Computed values

Calculations on monoclinic Cd₃PBrI₂ [Pm] with DSH yield a theoretical energy gap of 2.9 eV.

Calculations on tetragonal AlLaSi [I4₁md] with PBEsol (remark: without LO-TO splitting) yield an ω_max(Γ) of 425 cm⁻¹. In the lab, it shows a highest zone-centre phonon of 422 cm⁻¹ (body-centered tetragonal, LaPtGe-type, single crystal, 300 K, polarized Raman spectroscopy).

With PET-OMAD-S (machine-learned potential), we obtain for cubic SrNaAs [F-43m] a compression modulus of 30 GPa.

With r²SCAN, we obtain for monoclinic BiLaBa₂O₆ [C2/m] (-3% uniaxial strain along [010]) an elastic strain energy of 6.626 meV atom⁻¹ and a tension-positive uniaxial stress of -4.161 GPa.

With LDA, we obtain for Cs2MgBrClI2 [Immm] a compression modulus of 21 GPa.

With PBEsol, we obtain for D1a Ni₄W a density of electronic states g(E) within roughly 0.2 eV on either side of the Fermi level of 0.927 states/eV per atom.

Calculations on tetragonal AlMgBa [I4/mmm] (-1% uniaxial strain along [110]) with HSE06 yield a density of electronic states g(E) within roughly 0.2 eV on either side of the Fermi level of 0.552 states/eV per atom, an elastic strain energy of 0.373 meV atom⁻¹ and a tension-positive uniaxial stress of -0.455 GPa.

Calculations on cubic Cu₆Mg₂C [Fm-3m] with PBEsol yield a compression modulus of 127 GPa.

With r2SCAN+D4, we obtain for tetragonal BiAgLi₂S₄ [I-42m] (remark: without LO-TO splitting) an ω_max(Γ) of 401 cm⁻¹.

Calculations on orthorhombic NbHf₂VC₄ [Pmmm] with LDA (remark: doubtful: it includes the strain energy of another functional's geometry) yield an E_f of -0.7 eV per atom.

With r2SCANh+SOC, we obtain for NbAs2 [C2/m] a volume of 18 Å³ per atom. In experiments on NbAs2 (C2/m), the volume is 18.01 Å³/atom (295 K, diffraction).

With r2SCAN+rVV10, we obtain for rhombohedral MnMgC₂O₆ [R-3] (-1.5% biaxial strain in the (10-10) plane) a theoretical energy gap of 3.5 eV.